Simulation summary

BaPbAl4Se4Te4 in C222 | vdW-DF-C09 | E_form: -0.86 eV per atom
Mn2IrCo2CuAl2 in Fmm2 | SevenNet-0 (machine-learned potential) | E_form: -0.36 eV per atom
K2Ga2O2TeS in Pmm2 | SevenNet-0 (machine-learned potential) | E_form: -1.16 eV per atom
RbGeBi in P63mc | PET-OMat-S (machine-learned potential) | E_form: -0.14 eV per atom
La2AgP2O in C2/m | rMS-RPBEl (remark: doubtful: it includes the strain energy of another functional's geometry) | E_form: -1.68 eV per atom
PtO2F in C2221 | SCAN+rVV10 (remark: doubtful: it includes the strain energy of another functional's geometry) | E_form: -0.42 eV per atom
WV2S2Se4 in P3m1 | rev-vdW-DF2 | E_form: -0.78 eV per atom
Ta4Mo3 in C2/m | PET-OMAD-S (machine-learned potential) | E_form: -0.17 eV per atom
Ag3TlGa2S6 in I-4 | PET-OMAD-S (machine-learned potential) | E_form: -0.40 eV per atom
CuAgSi4Sb6 in Cm | SG4 | E_form: 0.23 eV per atom
Be3Hg3SeTe5 in P3m1 | PBEsol | E_form: -0.19 eV per atom
SrHg2InBi in C2/m | r²SCAN | E_form: -0.40 eV per atom
AgCu4CoSn2 in Pmm2 | PET-OMat-S (machine-learned potential) | E_form: 0.08 eV per atom
Li2GeTe3 in P1 | r²SCAN | E_form: -0.57 eV per atom
In5Ga3S8 in P3m1 | LDA (remark: doubtful: it includes the strain energy of another functional's geometry) | E_form: -0.63 eV per atom
CuBi2S4 in C2/m | MACE-MPA-0 (machine-learned potential) | E_form: -0.27 eV per atom
MoCo3 in P4/mmm | MACE-MPA-0 (machine-learned potential) | E_form: 0.08 eV per atom; vs experiment: MoCo3 (P63/mmc): formation enthalpy -21.2 kJ/mol (298 K, solid-electrolyte emf data)
HgZn6Se7 in R3m | PET-OMat-S (machine-learned potential) | E_form: -0.62 eV per atom
CoIrPt4 in Cmmm | PBEsol | E_form: -0.01 eV per atom
Hg3Zn3Se5Te in P3m1 | HSE06 | E_form: -0.52 eV per atom
Sr2ZrHfO6 in C2/m | r²SCAN | E_form: -3.62 eV per atom
BeHgCdS3 in Imm2 | MACE-MPA-0 (machine-learned potential) | E_form: -0.52 eV per atom
Rh6NiCu in C2/m | HSE06 | E_form: -0.03 eV per atom
Pt2Cu3Au3 in Pm, Pm ordering, 43% unlike pairs | SevenNet-0 (machine-learned potential) | E_form: -0.01 eV per atom
Sc4NbP5 in Immm | r²SCAN-L (remark: doubtful: it includes the strain energy of another functional's geometry) | E_form: -1.45 eV per atom
calcium metaborate (CaB2O4) in Cccm | PBEsol | E_form: -2.74 eV per atom; vs experiment: CaB2O4 (Pbcn): formation enthalpy -2031 kJ/mol, or -3.0071 eV/atom (298 K)
Mn2Fe2PdNi3 in C2/m | HSE06 (remark: doubtful: it includes the strain energy of another functional's geometry) | E_form: -0.03 eV per atom
Sc2YS in R-3m | PBEsol | E_form: -0.97 eV per atom
MnCoSe2 in P-4m2 | RPA@PBEsol (remark: doubtful: it includes the strain energy of another functional's geometry) | E_form: -0.39 eV per atom
Sc4SeSTe4 in Pm | rev-vdW-DF2 | E_form: -1.40 eV per atom
Y3AlN in Pm-3m | r²SCAN | E_form: -1.10 eV per atom
Mn2Co4AlSn in R-3m | RPA@PBEsol (remark: doubtful: it includes the strain energy of another functional's geometry) | E_form: -0.21 eV per atom